Simulation summary

1. AlIn$_4$N$_4$Sb (space group Imm2): SevenNet-l3i5 (machine-learned potential) volume 17.7 Å³/atom
2. Se$_4$TiW (space group P2/m): r²SCAN+rVV10 Ti-site bond length averaged over the 6 nearest neighbours 2.541 Å
3. Li2SiWO6 (space group R3): PBE0+SOC computed minimum direct band gap 5.362 eV, polycrystalline shear modulus in the Voigt-Reuss-Hill approximation 49.16 GPa, E$_{VRH}$ 127.9 GPa, single-crystal elastic constant C11 306.9 GPa, single-crystal elastic constant C12 133.3 GPa, single-crystal elastic constant C13 19.20 GPa
4. Mo$_3$Se$_4$Te$_4$V (space group Pm): rev-vdW-DF2 volume 22.9 Å³/atom
5. CdCs$_4$H$_2$Sb$_2$Zn (space group Pm), uniaxially strained by +1% along [001], zero transverse strain: DFT (r2SCAN) effective mass of electrons 0.42 m₀
6. Nb$_2$O$_9$Sr$_3$Ti (space group P$\bar{3}$m1): DFT (PBEsol) (remark: without LO-TO splitting) highest Γ-point phonon frequency 739 1/cm
7. Co$_2$IrNb (space group Amm2): DFT (PBEsol) volume 12.7 Å³/atom
8. CdMnSe$_2$ (space group Cm): DFT (PBEsol) effective mass of electrons 0.15 m₀
9. Cu$_4$Pt$_3$Sn (space group C2/m): DFT (LDA) average DOS within approximately ±0.2 eV of the Fermi level 0.333 states/eV per atom
10. B$_4$Mo$_3$V (space group Pm): PET-OMAD-S (machine-learned potential) volume 9.9 Å³/atom
11. Al$_2$Fe$_3$ (space group Fdd2), -2.4% biaxial (010) strain at constant perpendicular cell length: PET-OMat-S (machine-learned potential) E$_{strained}$ − E$_{unstrained}$ 15.64 meV atom⁻¹, direction-averaged in-plane stress σ$_{ip}$ (positive for tension) -8.843 GPa
12. Cd$_2$MoZn$_4$ (space group I4/mmm): MACE-MPA-0 (machine-learned potential) polycrystalline shear modulus in the Voigt-Reuss-Hill approximation 52.98 GPa, E$_{VRH}$ 137.2 GPa, single-crystal elastic constant C11 188.9 GPa, single-crystal elastic constant C12 55.15 GPa, single-crystal elastic constant C13 89.01 GPa, single-crystal elastic constant C33 159.3 GPa
13. CoV3P4 (space group Pm): PET-OMat-S (machine-learned potential) polycrystalline shear modulus in the Voigt-Reuss-Hill approximation 102.9 GPa, E$_{VRH}$ 253.9 GPa, ν$_H$ 0.234, longitudinal wave velocity of the polycrystalline aggregate 7.436 km/s, S-wave velocity of the polycrystalline material 4.383 km/s, Debye temperature from elastic constants 614.8 K
14. Cu$_3$Sc$_3$Se$_8$Si (space group P$\bar{4}$): DFT (PBEsol) formation enthalpy -0.82 eV per atom
15. Ge$_2$Mg$_2$O$_8$Sn (space group C2/m): evGW0@r²SCAN computed bandgap 5.48 eV
16. CrNa$_2$ScSe$_4$ (space group P2/m), up-up-down spin configuration: hybrid DFT (HSE06) maximum spin magnetic moment on a single atom 3.118 μB, magnetic energy difference ΔE vs. the FM-start calculation 13.95 meV per Cr atom
17. In$_4$SnTe$_7$ (space group P$\bar{3}$m1): r²SCAN+rVV10 density 6.457 g/cm^3, average distance from each atom to its closest neighbor 2.955 Å, a 4.284 Å, unit-cell parameter c 23.80 Å, In-site bond length averaged over the 6 nearest neighbours 3.027 Å
18. Co$_5$Mn$_3$ (space group Pmm2), +3% (001) biaxial strain: DFT (r2SCAN) magnetic moment per atom 2.23 Bohr magnetons per atom
19. AsCdGePSn (space group P1): hybrid DFT (HSE06) lowest zone-center optical phonon frequency (negative if imaginary) 42.15 1/cm
20. Ge$_2$IrLaMg (space group I$\bar{4}$m2), uniaxial strain ε = +3.6% along [001]: DFT (r2SCAN) a 4.159 Å, unit-cell parameter c 11.54 Å, density 8.329 g/cm^3, average distance from each atom to its closest neighbor 2.722 Å, minimum distance from Ge to its nearest neighbors 2.595 Å, longest center-to-vertex distance in the Ge coordination polyhedron 2.665 Å
21. Ga$_5$In$_2$P$_6$Sb (space group R3m): PET-OMAD-S (machine-learned potential) volume 22.7 Å³/atom
22. AlPdPrPt (space group P6$_3$mc): PET-OMat-S (machine-learned potential) formation enthalpy -1.00 eV per atom
23. BaPb2Te2Se (space group Immm), on the lattice of SrPb2Te2Se: DFT (PBEsol) effective mass of electrons 0.17 m₀
24. Ca2LiGa3Al4 (space group P-4m2): WC average DOS within approximately ±0.2 eV of the Fermi level 0.232 states/eV per atom
25. Zr4Pt4SnGeSi2 (space group Pm), +2.4% uniaxial strain along [001]: DFT (r2SCAN) (remark: doubtful) effective mass of electrons 1.10 m₀
26. AuSe (space group I4/m): SevenNet-0 (machine-learned potential) volume 27.6 Å³/atom; vs experiment: AuSe (C2/m): volume = 23.02 Å³/atom (diffraction)
27. NiRh2Ti3 (space group P-3m1): DFT (PBEsol) average DOS within approximately ±0.2 eV of the Fermi level 1.208 states/eV per atom
28. Ag$_2$AuPdSn$_2$ (space group P4/nmm), lattice fixed to that of Cu$_2$PdAuSn$_2$: DFT (r2SCAN) average DOS within approximately ±0.4 eV of the Fermi level 0.294 states/eV per atom
29. WNb (space group R-3m): vdW-DF-cx average DOS within approximately ±0.2 eV of the Fermi level 1.174 states/eV per atom, average Fermi velocity 4.931 10⁵ m/s, ΔE relative to Cmme 472.7 meV atom⁻¹
30. C$_{12}$H$_{16}$CdN$_2$O$_8$ (space group C2/m), 6 GPa: r²SCAN+D3(BJ)-ATM volume 7.9 Å³/atom; vs experiment: C12H16CdN2O8 (C2/m) at ambient pressure: volume = 9.86 Å³/atom (293 K, diffraction)
31. lanthanum hafnium oxide (La$_2$Hf$_2$O$_7$) (space group P2$_1$): hybrid DFT (HSE06) (remark: doubtful: it includes the strain energy of another functional's geometry) formation enthalpy -3.64 eV per atom
32. CoLa$_5$Sn (space group P4/mmm): DFT (r2SCAN) power reflection coefficient at 589 nm 58.70 %, index of refraction at 589 nm 2.820, extinction coefficient k at 589 nm 3.567, index of refraction at 193 nm 0.812, extinction coefficient k at 193 nm 2.108